{"formula": "tetragonal CsCa2V3O10", "sg": "P4/mmm, no. 123", "xc": "HSE06", "computed band gap [eV]": 1.26}
{"formula": "rock-salt ytterbium monoselenide", "xc": "r2SCAN+rVV10", "computed band gap [eV]": 0.00, "measured": "band gap = 1.45 eV (upper end of a quoted experimental range)"}
{"formula": "orthorhombic Rb2PdO2", "sg": "Immm, no. 71", "xc": "HSE06", "computed band gap [eV]": 3.01}
{"formula": "rock-salt tin telluride", "xc": "vdW-DF-cx", "computed band gap [eV]": 0.00, "measured": "band gap = 0.2 eV"}
{"formula": "trigonal NiGe3F6", "sg": "P3m1, no. 156", "xc": "r2SCAN+U", "computed band gap [eV]": 2.39}
{"formula": "monoclinic CaTiGeO5", "sg": "Cc, no. 9", "xc": "HSE06", "computed band gap [eV]": 4.74}
{"formula": "rhombohedral KNaHF", "sg": "R3m, no. 160", "xc": "r2SCAN+rVV10", "computed band gap [eV]": 3.93}
{"formula": "cubic BaSeO3 (barium selenite)", "sg": "Pm-3m, no. 221", "xc": "HSE06", "computed band gap [eV]": 0.00}
{"formula": "ScOI", "sg": "Pmmn", "xc": "DD-r2SCANH with spin-orbit coupling", "computed band gap [eV]": 3.88}
{"formula": "RbCuO2", "sg": "Cmcm", "xc": "HSE06", "computed band gap [eV]": 3.02}
{"formula": "defect chalcopyrite zinc indium selenide", "xc": "evGW0", "computed band gap [eV]": 2.34, "measured": "band gap = 1.82 eV (defect chalcopyrite, photoelectric)"}
{"formula": "SrSiN2", "sg": "P21/c", "xc": "HSE06", "computed band gap [eV]": 4.08, "measured": "optical gap = 4.2 eV (roughly, at an unstated temperature)"}